DFT results

1. RhCo2Pt2Al5 (P4/mmm): PBEsol elastic stiffness constant C33 249.4 GPa, elastic stiffness constant C44 105.8 GPa, largest single-site spin moment (m_max) 0.375 μB, Voigt-Reuss-Hill Poisson ratio ν_VRH 0.349, longitudinal wave velocity of the polycrystalline aggregate 5.463 km/s, aggregate shear-wave velocity VS 2.629 km/s
2. La2Cu2S5 (P42/m): PBEsol elastic stiffness constant C33 140.6 GPa, elastic stiffness constant C44 17.85 GPa, Voigt-Reuss-Hill Poisson ratio ν_VRH 0.357, longitudinal wave velocity of the polycrystalline aggregate 4.646 km/s, aggregate shear-wave velocity VS 2.192 km/s, θD from the mean sound velocity 265.0 K
3. ScTiSnN (P-3m1): PBEsol elastic stiffness constant C33 257.5 GPa, elastic stiffness constant C44 85.39 GPa, Voigt-Reuss-Hill Poisson ratio ν_VRH 0.233, longitudinal wave velocity of the polycrystalline aggregate 6.366 km/s, aggregate shear-wave velocity VS 3.757 km/s, θD from the mean sound velocity 499.4 K
4. ZnCl2 (R-3m, rhombohedral): rev-vdW-DF2 elastic stiffness constant C33 30.27 GPa, elastic stiffness constant C44 6.63 GPa, Voigt-Reuss-Hill Poisson ratio ν_VRH 0.293
5. Cr8Pt (I4/mmm): r²SCAN elastic stiffness constant C33 426.9 GPa, elastic stiffness constant C44 99.87 GPa, Voigt-Reuss-Hill Poisson ratio ν_VRH 0.331, longitudinal wave velocity of the polycrystalline aggregate 6.547 km/s, aggregate shear-wave velocity VS 3.289 km/s, θD from the mean sound velocity 481.3 K
6. Cu6Ni (R-3, rhombohedral): PBEsol elastic stiffness constant C33 312.7 GPa, elastic stiffness constant C44 56.04 GPa, Voigt-Reuss-Hill Poisson ratio ν_VRH 0.336, longitudinal wave velocity of the polycrystalline aggregate 5.323 km/s, aggregate shear-wave velocity VS 2.647 km/s, θD from the mean sound velocity 396.0 K
7. AgBiSe2 (P-421m, tetragonal): r²SCAN elastic stiffness constant C33 35.67 GPa, elastic stiffness constant C44 20.13 GPa, Voigt-Reuss-Hill Poisson ratio ν_VRH 0.320, longitudinal wave velocity of the polycrystalline aggregate 2.967 km/s, aggregate shear-wave velocity VS 1.527 km/s, θD from the mean sound velocity 169.7 K [expt.: AgBiSe2 (alloy, Fm-3m): longitudinal speed of sound = 2.889 km/s (ultrasonic measurement), transverse speed of sound = 1.459 km/s (ultrasonic measurement)]
8. CIN (R3m): rVV10 elastic stiffness constant C33 126.6 GPa, elastic stiffness constant C44 3.24 GPa, Voigt-Reuss-Hill Poisson ratio ν_VRH 0.268